DFT results

| compound | symmetry | theory | single-crystal elastic constant C33 [GPa] | single-crystal elastic constant C44 [GPa] | single-crystal elastic constant C66 [GPa] | experiment |
|---|---|---|---|---|---|---|
| wolframite InTaO4 | P2/c, No. 13 | LAK | 312 | 81.9 | 71.0 | - |
| cubic Tl2Cd2(SO4)3 | - | optB88-vdW | 62.7 | 18.4 | 18.4 | C44 = 19.5 GPa (I (cubic), single crystal, Brillouin scattering) |
| cubic YbTe | Fm-3m, No. 225 | HSE06+D3 | 121 | 20.4 | 20.4 | - |
| spinel ZnGa2O4 | Fd-3m, No. 227 | PBE0 | 273 | 121 | 121 | - |
| ErPdBi | F-43m | DFT (LDA) | 159 | 48.2 | 48.2 | - |
| PbFCl-type BaClF | - | r2SCANh | 65.6 | 21.3 | 24.7 | C33 = 65.6 GPa (sound velocities), C44 = 20.4 GPa (sound velocities), C66 = 23.8 GPa (sound velocities) |
| cubic LaB6 | Pm-3m, No. 221 | HSEsol | 509 | 94.1 | 94.1 | C44 = 90.1 GPa (single crystal, 300 K, sound velocity) |
| spessartine garnet Mn3Al2Si3O12 | - | optB88-vdW | 285 | 81.9 | 81.9 | C44 = 95.2 GPa (spessartite, garnet, single crystal, 298 K, 95 mol% spessartite) |